DFT results

Compound & Space group & Case & Functional & Remark & Result & experiment \\
\hline
indium gallium aluminum nitride (InGa$_{3}$Al$_{2}$N$_{6}$) & P3m1 & N$_\text{i}^{0}$, 36 atoms per supercell & PBE+D3(BJ) & - & calculated widest band gap in the vicinity of the Fermi level 0.436 eV; calculated occupied-unoccupied gap 0.436 eV & - \\
ordered Mg$_{0.2}$Zn$_{0.8}$O & I-4m2 & Al$_\text{Zn}$ (site 2 of 2), 12.5% Al substitution & PBEsol+D3 & - & calculated widest band gap in the vicinity of the Fermi level 1.171 eV; calculated occupied-unoccupied gap 0.000 eV & Mg0.2Zn0.8O (alloy, wurtzite, P63mc): optical gap 3.75 eV (film, 300 K, nominal composition, Mg fraction 0.1725 by EDX, Tauc plot of absorption) \\
ferroelectric LiNbO$_{3}$ & R3c & - & r2SCAN & - & calculated widest band gap in the vicinity of the Fermi level 3.887 eV; calculated occupied-unoccupied gap 3.887 eV & optical gap 3.7 eV (single crystal) \\
ordered Sn$_{0.5}$Si$_{0.5}$O$_{2}$ & I4$_{1}$/amd & Ta$_\text{Sn}$, 16.7% Ta substitution & SCAN & - & calculated widest band gap in the vicinity of the Fermi level 2.521 eV; calculated occupied-unoccupied gap 0.000 eV & - \\
cinnabar (HgS) & P3$_{2}$21 & Sb$_\text{S}$, substituted fraction x = 1/12 & PBEsol & - & calculated widest band gap in the vicinity of the Fermi level 0.629 eV; calculated occupied-unoccupied gap 0.000 eV & undoped HgS (P3121): band gap 2.0 eV (red form) \\
aluminum selenide (Al$_{2}$Se$_{3}$) & Cc & - & PBE+D3(BJ) & - & calculated widest band gap in the vicinity of the Fermi level 1.918 eV; calculated occupied-unoccupied gap 1.918 eV & band gap 3.1 eV (α, monoclinic) \\
ordered Sn$_{0.75}$Ge$_{0.25}$O$_{2}$ & Cmmm & Ge$_\text{Sn}^{0}$ (site 1 of 2), 48 atoms per supercell & HSEsol & - & calculated widest band gap in the vicinity of the Fermi level 2.465 eV; calculated occupied-unoccupied gap 2.465 eV & - \\
ordered Ga$_{0.5}$AlIn$_{0.5}$O$_{3}$ & R3 & - & r2SCAN & - & calculated widest band gap in the vicinity of the Fermi level 3.957 eV; calculated occupied-unoccupied gap 3.957 eV & - \\
ordered Mg$_{0.5}$CdZn$_{0.5}$SO & Amm2 & P$_\text{S}$ (next to 2 Zn), substituted fraction x = 1/8 & HSE06 & - & calculated widest band gap in the vicinity of the Fermi level 1.315 eV; calculated occupied-unoccupied gap 0.000 eV; total magnetization of the cell 1 μ_B; maximum atom-resolved spin moment 0.293 μ_B & - \\
Cd$_{3}$SeTe$_{2}$ & Pm & - & r2SCAN & - & calculated widest band gap in the vicinity of the Fermi level 0.987 eV; calculated occupied-unoccupied gap 0.987 eV & - \\
Te5Se7 & P1 & - & PBE & - & calculated widest band gap in the vicinity of the Fermi level 0.305 eV; calculated occupied-unoccupied gap 0.305 eV & - \\
ZnIn2S4 & Fd-3m & - & LDA & - & calculated widest band gap in the vicinity of the Fermi level 1.325 eV; calculated occupied-unoccupied gap 1.325 eV & band gap 2.4 eV (spinel, 80 K, photoluminescence and resonant Raman) \\
yttrium scandium indium nitride (Y$_{3}$Sc$_{2}$InN$_{6}$) & P2/m & - & LDA & - & calculated widest band gap in the vicinity of the Fermi level 0.436 eV; calculated occupied-unoccupied gap 0.436 eV & - \\
ordered Ga$_{0.2}$Al$_{0.8}$P & Cm & - & HSE06@PBE & - & calculated widest band gap in the vicinity of the Fermi level 2.264 eV; calculated occupied-unoccupied gap 2.264 eV & - \\
ZnTe & I-4m2 & under +1.6% of biaxial strain in the (001) plane & PBEsol+D3 & - & calculated widest band gap in the vicinity of the Fermi level 1.277 eV; calculated occupied-unoccupied gap 1.277 eV & unstrained ZnTe (F-43m): band gap 2.26 eV (bulk) \\
ordered NaAgSe$_{0.25}$S$_{0.25}$Te$_{0.5}$ & I4mm & V$_\text{Na}^{0}$ (next to 4 Ag, 1 Se and 4 Te), 24 atoms per supercell & LAK & - & calculated widest band gap in the vicinity of the Fermi level 0.922 eV; calculated occupied-unoccupied gap 0.000 eV & - \\
ordered AlP$_{0.5}$As$_{0.5}$ & R3m & Ge$_\text{Al}$ (next to 1 As and 3 P), -1.2% biaxial strain in the (0001) plane (cubic {111}), 1 in 14 substituted & HSEsol & - & calculated widest band gap in the vicinity of the Fermi level 1.674 eV; calculated occupied-unoccupied gap 0.000 eV & - \\
potassium sulfide (KS) & P-62m & Br$_\text{S}$ (site 2 of 2), 8.33% Br substitution & PBE0 & - & calculated widest band gap in the vicinity of the Fermi level 1.881 eV; calculated occupied-unoccupied gap 1.323 eV & - \\
ordered PbZr$_{0.5}$Ti$_{0.5}$O$_{3}$ & P4mm & - & LDA & - & calculated widest band gap in the vicinity of the Fermi level 1.630 eV; calculated occupied-unoccupied gap 1.630 eV & - \\
ordered Ga$_{0.75}$Al$_{0.25}$P$_{0.875}$As$_{0.125}$ & P3m1 & P$_\text{Ga}^{0}$ (site 2 of 6), 48 atoms per supercell & r2SCAN & doubtful & calculated widest band gap in the vicinity of the Fermi level 0.408 eV & - \\
Ga$_{2}$Al$_{2}$GeO$_{8}$ & Cm & - & HSE06@PBE & - & calculated widest band gap in the vicinity of the Fermi level 4.911 eV; calculated occupied-unoccupied gap 4.911 eV & - \\
ordered CdSe$_{0.625}$Te$_{0.375}$ & Cm & - & HSE06 & - & calculated widest band gap in the vicinity of the Fermi level 1.111 eV; calculated occupied-unoccupied gap 1.111 eV & - \\
ordered WSe$_{1.75}$Te$_{0.25}$ & Pm & - & r2SCAN+D3(BJ) & - & calculated widest band gap in the vicinity of the Fermi level 1.050 eV; calculated occupied-unoccupied gap 1.050 eV & - \\
ordered AlAs$_{0.5}$Sb$_{0.5}$ & R3m & Si$_\text{Al}$ (next to 1 As and 3 Sb), +1.5% biaxial strain in the (0001) plane (cubic {111}), 1 in 14 substituted & LDA & - & calculated widest band gap in the vicinity of the Fermi level 0.516 eV; calculated occupied-unoccupied gap 0.000 eV & - \\
ordered In$_{0.25}$Ga$_{0.5}$Al$_{0.25}$As & Pm & - & SCAN & doubtful & calculated widest band gap in the vicinity of the Fermi level 0.215 eV & - \\
GaF3 & R-3c & neutral Ga vacancy, 32-atom cell & HSE06@PBE & - & calculated widest band gap in the vicinity of the Fermi level 3.374 eV; calculated occupied-unoccupied gap 2.359 eV; total magnetization of the cell 3 μ_B; maximum atom-resolved spin moment 0.371 μ_B & undoped GaF3 (rhombohedral, R-3c): band gap 9.6 eV \\
ordered LiGa$_{0.5}$Al$_{0.5}$Te$_{2}$ & I-4 & Li$_\text{Ga}^{0}$, 32 atoms per supercell & PBE+D3(BJ) & doubtful: the moment doesn't fit the electron count, so bands are partly filled on this k-mesh & calculated widest band gap in the vicinity of the Fermi level 1.555 eV; calculated occupied-unoccupied gap 0.000 eV & - \\
cadmium indium sulfide (CdIn$_{2}$S$_{4}$) & I4$_{1}$/amd & P$_\text{S}$, substituted fraction x = 1/16 & PBE & - & calculated widest band gap in the vicinity of the Fermi level 0.548 eV; calculated occupied-unoccupied gap 0.000 eV & undoped CdIn2S4 (thiospinel, Fd-3m): band gap 2.3 eV (powder, UV-vis/NIR diffuse reflectance) \\
P-AuBr & - & - & PBE & - & calculated widest band gap in the vicinity of the Fermi level 1.458 eV; calculated occupied-unoccupied gap 1.458 eV & - \\
magnesium zinc oxide (MgZn$_{5}$O$_{6}$) & P3m1 & Ga$_\text{Zn}$ (site 4 of 5), 6.67% Ga substitution & PBEsol & - & calculated widest band gap in the vicinity of the Fermi level 0.537 eV; calculated occupied-unoccupied gap 0.000 eV & - \\
ordered Ge$_{0.2}$Si$_{0.8}$ & Imma & - & HSE06@PBE & - & calculated widest band gap in the vicinity of the Fermi level 1.000 eV; calculated occupied-unoccupied gap 1.000 eV & Ge0.2Si0.8 (alloy, amorphous): optical gap 1.62 eV (film, hydrogenated (a-Si1-xGex:H), glow discharge) \\
willemite-II Si3N4 & I-43d & - & PBE & - & calculated widest band gap in the vicinity of the Fermi level 4.064 eV; calculated occupied-unoccupied gap 4.064 eV & Si3N4 (amorphous): band gap 5.0 eV (approximate value) \\